Calculated properties

| crystal | symmetry | system | functional | remark | result | measured |
|---|---|---|---|---|---|---|
| Co₃Fe₄Ni | P4/mmm | - | LAK | - | electronic DOS in a window of about ±0.2 eV centered on the Fermi energy 0.664 states/eV per atom; spin polarization near EF -60.32 %; maximum site-projected spin moment 3.128 μB | - |
| O₂Sb | Fm3̄m | - | DFT-r2SCAN | - | atomic volume 11.9 Å³ per atom | O2Sb (Pna21): volume = 12.81 Å³/atom (diffraction) |
| arsenopyrite-type RuSSb | - | - | DFT-PBEsol | - | cell parameter a 6.177 Å; cell length b 6.108 Å; unit-cell edge length c 6.185 Å; density ρ 7.815 g/cm^3; mean nearest-neighbor separation 2.402 Å; interaxial angle β in the conventional cell 111.8 ° | density = 7.76 g/cm³ (arsenopyrite type, 298 K, X-ray density) |
| MoO₆W | - | 2D sheet, biaxial strain ε∥ = -2% | DFT-PBE | doubtful | work function φ 8.55 eV | - |
| NbO₆TaZr | P3m1 | - | SevenNet-0 (machine-learned potential) | - | formation energy -2.70 eV/atom | - |
| AgAlCu₂ | Fm3̄m | - | DFT-PBEsol | - | atomic volume 13.5 Å³ per atom | - |
| O₈Ta₃W | Cmmm | - | DFT-PBE | - | electronic DOS in a window of about ±0.4 eV centered on the Fermi energy 0.444 states/eV per atom | - |
| GeI₃K | R3m | keeping the TlGeI₃ lattice | DFT-r2SCAN | - | harmonic average of the effective mass of holes over crystal directions 0.190 m0 | - |
| Ta3SbS10 | Pm | - | DFT-PBE | - | density ρ 4.217 g/cm^3; mean nearest-neighbor separation 2.353 Å; cell parameter a 6.209 Å; cell length b 3.971 Å; unit-cell edge length c 15.85 Å; interaxial angle β in the conventional cell 96.84 ° | - |
| Zr6CN3 | R3 | -4.5% biaxial strain in the (0001) plane | DFT-r2SCAN | - | calculated electronic band gap 0.00 eV | - |
| GeSi | Pmma | - | DFT-PBE | - | calculated electronic band gap 0.27 eV | Si0.5Ge0.5 (alloy, amorphous): optical gap = 1.43 eV (film, hydrogenated a-Si,Ge:H, about 50 at.% Ge, magnetron sputtered, Tauc plot) |
| AsIn₄P₃ | Pm | - | WC | - | calculated Eg^dir 0.383 eV | - |